DFT results

formula, symmetry, case, measured, functional, remark, result
AgPtNiZn, I-4m2, -, -, PBEsol, -, mean atomic volume 13.8 A^3/atom
KNa2ZnH5, Immm, -, -, r2SCAN+D4, -, wavenumber of the lowest-lying optical phonon at the Brillouin zone centre (negative if imaginary) 85.06 cm^-1; mean high-frequency relative permittivity 3.818; isotropically averaged refractive index n(λ → ∞) 1.954
Ca2Au2PSb, P3m1, under an applied pressure of 2 GPa, -, PBEsol, -, wavenumber of the lowest-lying optical phonon at the Brillouin zone centre (negative if imaginary) 57.72 cm^-1
CsAg2CeCl6, R3, at the lattice parameters of CsNa2CeCl6, -, PBEsol, -, calculated band gap Eg 0.30 eV
Ca2BiSbO6, R-3, at the lattice parameters of Ba2BiSbO6, -, PBEsol, without LO-TO splitting, highest-frequency Γ mode without LO–TO splitting 561 cm^-1
Hf2TiSiC4, P3m1, -, -, HSE06, -, electron effective mass 0.52 m0
RbC, P-62m, on the lattice of CsC, -, HSE06, -, calculated smallest direct gap 4.564 eV
corundum-type In2O3, R-3c, (11-20)-plane biaxial strain: +1.5%, "unstrained In2O3 (R-3c): highest zone-centre phonon = 590.3 cm⁻¹ (powder, room-temperature Raman scattering)", r2SCAN, without LO-TO splitting, highest-frequency Γ mode without LO–TO splitting 598 cm^-1
infinite-layer LaNiO2, -, (001)-plane biaxial strain: -1.6%, -, LDA+U, doubtful; without LO-TO splitting, highest-frequency Γ mode without LO–TO splitting 624 cm^-1
CdTiTeO6, P312, -, -, PET-OMAD-S+D3(BJ) (machine-learned potential), without LO-TO splitting, highest-frequency Γ mode without LO–TO splitting 658 cm^-1
BeZnGe2P2As2, P1, -, -, r2SCAN, -, calculated band gap Eg 1.16 eV
Ti6InBi, Pm-3, -, -, r2SCAN, -, unit-cell edge length a 5.267 Å; density ρ 6.942 g/cm^3; avg. NN distance rNN 2.685 Å